## Sr₃GaN₃ (P2₁/c)
r²SCAN+rVV10 results
modulus of rigidity: 40 GPa
Young's modulus (Y): 103 GPa

## Mn₈Sb₁₆O₃₃ (P1)
r²SCAN+U results
remark: the magnetic order is undecided
highest magnetic moment on any atom: 4.19 μ_B
magnetisation μ_0M: 0.23 T
magnetic energy difference ΔE = E_other − E_FM (lowest-energy other order): -15 meV per magnetic atom

## Fe₇CrMo₁₂O₄₈ (R3)
r²SCAN+U results
remark: the magnetic order is undecided
highest magnetic moment on any atom: 4.04 μ_B
magnetisation μ_0M: 0.12 T
magnetic energy difference ΔE = E_other − E_FM (lowest-energy other order): -7 meV per magnetic atom

## Pd₂Sc₂₃Ga₇O₄₈ (P1)
hybrid DFT (HSE06) results
ΔH_f: -3.1 eV/atom

## CaIrO₃ (P2₁/c)
DFT (r2SCAN) results
cell volume per atom: 12 A^3/atom
observed: CaIrO3 (Cmcm): volume 11.30 Å³/atom (100 K, diffraction)

## Sm₁₈Si₄As₁₇ (P-3m1)
DFT (r2SCAN) results
cell volume per atom: 26 A^3/atom

## Zn₂P₂Se₆ (0001) (R-3)
DFT (r2SCAN) results
surface formation energy: 0.0 J/m²

## pyrochlore Gd₂Mn₂O₇
DFT (r2SCAN) results
cell volume per atom: 11 A^3/atom

## Al2MoO6 (P42/mnm), (211) surface
DFT (r2SCAN) results
surface formation energy: 1.0 J/m²

## Hf₂ZnN (021) (Cmcm)
DFT (r2SCAN) results
surface formation energy: 2.2 J/m²

## RbK₂VO₄ (P2₁3)
DFT (r2SCAN) results
calculated electronic band gap: 4.5 eV

## Sc₃Zr₆C₈ (R-3)
DFT (r2SCAN) results
volumetric mass density: 5.43 g/cm^3
E_coh: 7.14 eV/atom
DOS(E_F): 0.111 per eV per atom

## ThPdSn (100) (F-43m)
DFT (r2SCAN) results
remark: may be polar
surface formation energy: 1.3 J/m²

## Li₂Si₄O₉ (C2/c)
DFT (r2SCAN) results
volumetric mass density: 2.44 g/cm^3
signed distance to the hull of all other phases (positive above): 5 meV per atom
E_coh: 6.06 eV/atom

## CsBiHf₂S₆ (C2/m)
r²SCAN+rVV10 results
modulus of rigidity: 14 GPa
Young's modulus (Y): 36 GPa

## Nb₅GaAs₂ (I4/mcm)
DFT (r2SCAN) results
cell volume per atom: 17 A^3/atom

## Zr₃Ge₂O₁₀ (I4₁/a)
DFT (r2SCAN) results
ΔH_f: -3.0 eV/atom

## Li6PuZr2N6 (P-31m), neutral N vacancy
DFT (r2SCAN) results
change in net spin moment caused by a single vacancy: 1 μ_B

## Th₂Te₃ (I4/mmm)
rev-vdW-DF2 results
cell volume per atom: 30 A^3/atom

## Sr₃As₈Te₃ (C2/m)
r²SCAN+rVV10 results
cell volume per atom: 28 A^3/atom

## LaNiGe₂ (111) (Cmcm), spin polarization neglected
DFT (r2SCAN) results
work function Φ: 3.8 eV

## Na4CuAgSb2 (Pmma)
hybrid DFT (HSE06) results
calculated electronic band gap: 1.0 eV

## Pt₅Hg₃ (P4/mmm)
DFT (r2SCAN) results
remark: the magnetic order is undecided
magnetization M: 0.0 Bohr magnetons per atom

## IrGa (C2/m)
DFT (r2SCAN) results
ΔH_f: -0.4 eV/atom
observed: IrGa (Pm-3m): formation enthalpy -86.6 kJ/mol (298 K, direct synthesis calorimetry)